Simulation summary

## ordered GeS0.25Te0.75 in Pm
rVV10 results
V/N: 28.0 Å³/atom

## 3C-SiC in F-43m
LDA results
V/N: 10.1 Å³/atom
expt.: volume = 10.35 Å³/atom (diffraction)

## AgCu5Sn2 in Amm2, gold replacing copper (site 1 of 3), doped with 5% gold
RPBE results
electronic density of states near the Fermi level (within about 0.4 eV): 0.252 states/eV per atom

## Li2Ag2Cl3Br in R3m, (11-20) surface plane, 3.8 Å thin film
revPBE+D3(BJ) results
theoretical direct gap Eg,dir: 3.455 eV

## HfZrNb2O8 in Pm
LDA results
electronic density of states near the Fermi level (within about 0.4 eV): 0.422 states/eV per atom

## tungsten phosphide (WP) in I4_1md
PET-OMat-S (machine-learned potential) results
ΔHf: -0.37 eV/atom

## LaYH6O6 in P-6
LDA results
ΔHf: -2.26 eV/atom

## WSSe, neutral S vacancy in a sheet, 36-atom cell, from the pure elements
PBE results
formation energy E_f: 3.04 eV

## chalcopyrite AgGaS2 in I-42d, (110) surface, 8.2 Å film
PBE results
ionisation energy: 5.96 eV

## CaRuO3 in Pnma, (100) surface, 11.1 Å film
PBE results
remark: doubtful: it includes the strain energy of another functional's geometry
surface energy per unit area: 1.25 J/m2

## Al5InP2As3Sb in P1
PBE results
remark: doubtful
mean high-frequency relative permittivity: 10.01
n∞ (orientational average): 3.164

## YMn6Sn2Ge4 in P-6m2
PBE results
V/N: 15.7 Å³/atom

## α-quartz germania in P3_121, (0001) surface plane, 5.6 Å thin film
PET-OMAD-S+D3(BJ) (machine-learned potential) results
surface energy per unit area: 1.93 J/m2

## VWN2 in Imm2, (100) surface plane, 5.6 Å thin film
r2SCAN+SOC results
electronic density of states near the Fermi level (within about 0.2 eV): 0.645 states/eV per atom

## TiNb3Li4 in Im-3m
PBEsol results
remark: doubtful: the cell and its end members may not have kept one structure
formation energy referenced to the Pm-3m phases of NbLi and TiLi: -14.08 meV atom⁻¹

## B2 NiAl in Pm-3m
SCAN results
electronic density of states near the Fermi level (within about 0.4 eV): 0.428 states/eV per atom

## Cd3Zn3Se3TeS2 in Cm
Stillinger-Weber (force field) results
V/N: 25.0 Å³/atom

## W2MoReS8 in Pm, freestanding sheet, number of layers: 1
rev-vdW-DF2 results
energy of cleavage: 0.50 J/m2

## Li2AgCd in F-43m
PET-OMAD-S (machine-learned potential) results
lowest ω_opt(Γ) (< 0 if imaginary): 122.8 1/cm

## Si2CGe in P3m1, (11-20) surface plane, 3.4 Å thin film
PBE results
electron affinity (EA): 4.20 eV

## wurtzite GaSb in P63mc
PBEsol results
cell length a: 4.308 Å
unit-cell edge length c: 7.095 Å
density ρ: 5.577 g/cc
nearest-neighbor distance averaged over all atoms: 2.643 Å
separation of the closest pair of atoms: 2.643 Å
expt.: GaSb (F-43m): density = 5.62 g/cm³ (298 K)

## In2CS in R3m, (11-20) surface plane, 5.7 Å thin film
PBE results
electron affinity (EA): 4.29 eV

## Sn2Si2Ge3C in Cm
PBE results
cell length a: 14.81 Å
lattice constant b: 3.882 Å
unit-cell edge length c: 6.950 Å
density ρ: 4.917 g/cc
nearest-neighbor distance averaged over all atoms: 2.293 Å
lattice parameter β (conventional cell): 117.7 deg

## LuCuNI in P3m1, (11-20) surface plane, 5.6 Å thin film
HSEsol results
ionisation energy: 4.48 eV

## AlBNP in P-6m2, tin replacing aluminum, doped with 11.1% tin
PBE+D3(BJ) results
cell length a: 3.179 Å
unit-cell edge length c: 6.396 Å
average distance from the dopant site to its 3 nearest neighbors: 2.007 Å
lattice volume change on a per-atom basis: -0.331 %

## NiCo2S4 in Fd-3m
PBEsol results
V/N: 13.9 Å³/atom

## ZrTiGeSi3 in C2, (100) surface plane, 4.4 Å thin film
r2SCAN results
surface energy per unit area: 1.38 J/m2

## CrN in P-6m2
PET-OMat-S (machine-learned potential) results
ΔHf: -0.60 eV/atom
expt.: CrN (fcc, Fm-3m): formation enthalpy = -123.5 kJ/mol (298 K)

## ordered Si0.5Ge0.25Sn0.25 in P3m1, bismuth replacing tin, on 1 of 9 sublattice sites
PBE results
substitutional energy: 0.88 eV

## AlGaAs2 in P3m1
PBEsol results
V/N: 22.7 Å³/atom

## MoTe4Br in P-1
PBE+D3(BJ) results
theoretical direct gap Eg,dir: 0.723 eV

## MoS2, sheet
HSE03 results
electron affinity (EA): 4.06 eV